Calculated properties

We ran r2SCAN+rVV10 on CrTe5 [P-1] and found that its depth of a free layer's highest filled level below the vacuum's is 5.07 eV, its step in the vacuum level across a free layer is 0.00 eV, its computed excess of a free layer's band gap over the crystal's is 0.00 eV, its net moment of a free layer is 0 μB per nm² and its exfoliation energy is 19.2 meV/Å².

We ran r2SCAN+U on Ca2NiWO6 [P21/c] and found that its largest atomic moment is 1.71 μB, its magnetisation is 0.00 T and its lead of parallel spins over the best other order is -10 meV per magnetic atom. Experimentally, it has an ordered moment of 1.94 μB (for Ni, at 10 K, by neutron diffraction, on a powder).

When CaIr4Y [F-43m] is calculated with r2SCAN, the computed band gap is 0.00 eV.

We ran r2SCAN, against HSE06's band edges on vanadium substituting for Ge in GeIn4S4 [Pa-3] and found that its defect's donor level, below the conduction-band bottom is 1.23 eV, its defect's acceptor level, above the valence-band top is 1.82 eV and its defect's deepest level, from the nearer band edge is 0.79 eV.

When the (10-13) surface of Hf2Ta2Al3 [P6/mmm] is calculated with r2SCAN, the work function is 4.09 eV.

When orthorhombic CaHfO3 [Pnma] is calculated with r2SCAN, the change of the gap with temperature near 300 K at a fixed lattice, with r2SCAN's phonons is -0.534 meV/K.

We ran r2SCAN on a F interstitial defect in N5Zr6 [C2/m] and found that its binding energy of one added F atom is 3.49 eV, its volume that one added F atom takes up is 4.1 Å³ and its change of the cell's net moment with one F atom added is 0.00 μB.

We ran r2SCAN on a (10-1)-oriented CHo3O2 surface [C2/c] and found that its surface energy is 1.22 J/m2.

When As24Ga31MoSb8 [Cm] is calculated with r2SCAN+rVV10, the largest atomic moment is 1.73 μB, the magnetisation is 0.00 T, the size of the spin polarisation at Fermi level is 0.00 % and the lead of parallel spins over the best other order is -4 meV per magnetic atom.

When a (111)-oriented InMgNi surface [Fddd] (no spin) is calculated with r2SCAN, the surface energy is 1.13 J/m2.

When Hf2Zr2C3 [C2/m] is calculated with r2SCAN, the density is 9.35 g/cm³, the energy above competing phases is 20 meV/atom, the cohesive energy is 7.65 eV/atom and the states at Fermi level is 0.32 per eV per atom.

When GaGdO3 [Pnma] is calculated with r2SCAN+rVV10, the largest atomic moment is 6.86 μB, the magnetisation is 0.00 T and the lead of parallel spins over the best other order is -2 meV per magnetic atom.

When As3Ga3In2S3 [Pmm2] is calculated with HSE06, the computed least direct gap is 1.72 eV.

When Hg3MgS4 [I-42m] is calculated with r2SCAN, the volume is 25.1 Å³/atom.

We ran r2SCAN on a neutral missing Cu atom in AsCu3Se4 [Pmn21] and found that its change of the net moment by a vacancy is 0.00 μB.

We ran HSE06 on N2NaTa [R-3m] and found that its computed band gap is 2.25 eV.

We ran r2SCAN on CrMo4 [I4/m] and found that its energy of formation is 0.10 eV/atom.

We ran HSE06+D3 on KAlTe2 [I4/mcm] and found that its net moment is 0.00 μB/atom.

When a (001)-oriented CuGdKO3 surface [C2/m] is calculated with r2SCAN+U+rVV10, the surface energy is 0.65 J/m2.

When Mg2Ga2Se5 [P-3m1] is calculated with r2SCAN, the shear modulus is 18 GPa and the Young's modulus is 44 GPa.

We ran r2SCAN+rVV10 on Na2Se3Sn2 [P21/c] and found that its volume is 26.9 Å³/atom.

When a (001)-oriented D022 Pd3Ta surface [I4/mmm] is calculated with LDA, the work function is 4.67 eV.

We ran r2SCAN on AlCeNi [P-62m] and found that its shear modulus is 42 GPa and its Young's modulus is 111 GPa.

When Ir2S7 [Pmmn] is calculated with r2SCAN+rVV10, the computed band gap is 1.13 eV.

When CdMg14O16Zn [P4/mmm] is calculated with HSE06, the computed band gap is 4.56 eV.

We ran HSE06 on B3O6Sc [C2] and found that its computed least direct gap is 6.54 eV, its density is 2.49 g/cm³ and its energy above competing phases is 18 meV/atom.

When α-NaFeO2-type HfN2Sr is calculated with r2SCAN, the electrons' distance to the next band at their edge is 4.79 eV, the holes' least distance to the next band, among the states near their edge is 0.00 eV, the hole mass in the lightest direction is 0.42 mₑ, the hole mass in the heaviest direction is 1.10 mₑ, the distance from the holes' edge to the other spin's is 0.00 eV and the holes' distance to the next band at their edge is 0.00 eV.

We ran r2SCAN on a neutral missing Y atom in FeGaY [Imma] and found that its change of the net moment by a vacancy is 0.20 μB.

When L12 Mg3In [Pm-3m] is calculated with r2SCAN, the energy of the cheapest swap of two unlike atoms is 0.45 eV.

We ran r2SCAN on a (112)-oriented Al2CoMn surface [I4/mmm] and found that its work function is 4.62 eV.

When a (110)-oriented Al4CaSr surface [F-43m] is calculated with r2SCAN, the work function is 3.59 eV.

We ran r2SCAN on ilmenite-type O3SnZn [R-3] and found that its depth of the self-trapped hole's level is 1.18 eV and its hole self-trapping energy is 0.32 eV.